crystal, space group, system, method, remark, result, experimental value
Li₂TaNbO₆, "R3, no. 146", -, DFT (PBE), -, calculated minimum vertical band gap 3.547 eV, -
SnSiO4, Cmmm, -1% biaxial strain in the (001) plane, DFT (PBEsol), -, mean atomic volume 9.8 Å³/atom, -
MgV₂O₄, "I4₁/amd, no. 141", -, DFT (PBEsol), -, cell parameter a 5.847 Å; c-axis length 8.434 Å; D_calc 4.380 g/cm³; ⟨d_NN⟩ 1.956 Å; d_min(V–first shell) 1.996 Å; maximum distance from V to its first-shell neighbors 2.023 Å, "MgV2O4 (spinel, Fd-3m): density 4.246 g/cm³ (X-ray density)"
InYAl₂N₄, "P3m1, no. 156", -, DFT (PBE), without LO-TO splitting, maximum zone-center phonon frequency (no LO-TO splitting) 779 cm^-1, -
BaCoSO, Cmcm, -, DFT (PBE), -, cell parameter a 3.974 Å; unit-cell parameter b 12.69 Å; c-axis length 6.134 Å; D_calc 5.244 g/cm³; ⟨d_NN⟩ 2.267 Å; d_min(Ba–first shell) 2.919 Å, "a = 3.988, b = 12.755, c = 6.107 Å (X-ray powder diffraction, on the paper's own axes)"
ordered CdS₀.₅Se₀.₅, "P3m1, no. 156", (0001)-plane biaxial strain: +1.5%, DFT (PBEsol), without LO-TO splitting, maximum zone-center phonon frequency (no LO-TO splitting) 257 cm^-1, -
Bi₂TiAlO₆, "R3, no. 146", -, MACE-MPA-0 (machine-learned potential), without LO-TO splitting, maximum zone-center phonon frequency (no LO-TO splitting) 594 cm^-1, -
Na3Bi, Fm-3m, -, DFT (PBE), -, mean atomic volume 28.5 Å³/atom, -
Sb₄Se₃SI₄, "Pm, no. 6", uniaxial [100] strain of +2%, PBE+D3(BJ), -, m_e* 0.31 m0, -
Mg₆AlSn, "P6̄m2, no. 187", (112̄0)-plane biaxial strain: +0.75%, SevenNet-l3i5 (machine-learned potential), -, E_strain 0.291 meV atom⁻¹; half-trace of the in-plane stress tensor (compression negative) 0.283 GPa, -
FeCo₄Ni₃, "P4̄m2, no. 115", -, MACE-MPA-0 (machine-learned potential), -, mean atomic volume 11.1 Å³/atom, -
PtFeNi6, Fm-3m, +1.5% biaxial strain in the (001) plane, EAM (force field), -, mean atomic volume 11.2 Å³/atom, -
TaO2, I41/a, -, DFT (PBE), -, mean atomic volume 11.9 Å³/atom, -
Ni3Si, Pm-3m, at 2.5 GPa, r2SCAN meta-GGA, -, mean atomic volume 10.3 Å³/atom, -
ScInAl2N4, P3m1, "-2.25% biaxial strain in the (11-20) plane, other dimensions held", GW (G0W0@PBE), -, calculated VBM–CBM gap 2.81 eV, -
NiSbS₃, "C2/m, no. 12", -, DFT-LDA, doubtful: it includes the strain energy of another functional's geometry, heat of formation -0.27 eV atom⁻¹, -
PdGe (palladium monogermanide), "P6₃/mmc, no. 194", -, rVV10, doubtful: it includes the strain energy of another functional's geometry, heat of formation -0.04 eV atom⁻¹, -
Ge5Si7, Cm, -, DFT (PBEsol), -, mean bond length between the Ge site and its 4 nearest neighbours 2.411 Å, -
CuAlTi₂O₆, "R3, no. 146", (0001)-plane biaxial strain: -1.5%, rev-vdW-DF2, -, calculated minimum vertical band gap 1.080 eV, -
cubic rubidium hexafluoromanganate(IV), -, -, DFT (PBEsol), -, cell parameter a 8.464 Å; D_calc 3.723 g/cm³; ⟨d_NN⟩ 2.085 Å; d_min(Mn–first shell) 1.821 Å; maximum distance from Mn to its first-shell neighbors 1.821 Å, "a = 8.528 Å (powder, experimental value quoted from Hoppe and Hofmann), density 3.7 g/cm³ (cubic, K2PtCl6 type, flotation)"
ordered Sn₀.₂₅Ge₀.₇₅O₂, "Immm, no. 71", uniaxial [010] strain of +1.2%, DFT (PBEsol), -, m_e* 0.21 m0, -
zincblende barium sulfide, -, -, DFT (PBEsol), without LO-TO splitting, maximum zone-center phonon frequency (no LO-TO splitting) 194 cm^-1, BaS (Fm-3m): highest zone-centre phonon 150 cm⁻¹ (infrared reflection TO mode)
omega-phase titanium, -, (112̄0)-plane biaxial strain: -1.6%, DFT-LDA, -, "near-Fermi-level density of states (DOS, window half-width ≈ 0.2 eV) 0.964 states/eV per atom; E_strain 5.849 meV atom⁻¹; half-trace of the in-plane stress tensor (compression negative) -3.766 GPa", -
cubic cadmium sulfide, "F4̄3m, no. 216", (111)-plane biaxial strain: -3%, DFT (PBE), -, m_e* 0.12 m0, "unstrained CdS (hexagonal, P63mc): electron mass 0.21 m_e"
Co6ZrSiGe5, P6mm, +1.5% biaxial strain in the (0001) plane, DFT (PBEsol), -, strain perpendicular to the (0001) plane -0.775 %, -
Ga₃ScO₆, "R32, no. 155", -, MACE-MPA-0+D3(BJ) (machine-learned potential), -, transverse elastic wave velocity in the polycrystal 3.750 km/s; θ_D from elastic constants 574.6 K, -
Al₃P₂As, "P3m1, no. 156", -3.6% axial strain along [0001] at fixed cross-section, DFT (PBE), -, E_strain 13.94 meV atom⁻¹; σ_uniaxial (tensile > 0) -5.807 GPa, -
GeSnO₃, "Pm3̄m, no. 221", constrained to the GeTiO₃ lattice, DFT (PBEsol), -, G_Hill 102.3 GPa; Young's modulus (Voigt–Reuss–Hill average) 274.3 GPa; elastic stiffness c11 535.8 GPa; elastic stiffness c12 162.4 GPa; elastic stiffness c44 66.76 GPa, -
MoS₂ (molybdenum disulfide), -, freestanding sheet, BLYP, -, calculated minimum vertical band gap 1.464 eV, -
B82 Ni₂In, -, under 6 GPa, DFT (PBEsol), "doubtful: the average over energy may be far from the value at the Fermi level itself, and can even change the other way", "near-Fermi-level density of states (DOS, window half-width ≈ 0.2 eV) 0.649 states/eV per atom", -
Ag₃PbP₇, "P2₁/m, no. 11", -, r2SCAN meta-GGA, -, heat of formation -0.06 eV atom⁻¹, -
NiCu₂Zn, "P4/mmm, no. 123", uniaxial [001] strain of -1.5%, DFT (PBE), -, mean atomic volume 12.0 Å³/atom, unstrained NiCu2Zn (P4/mmm): volume 12.01 Å³/atom (diffraction)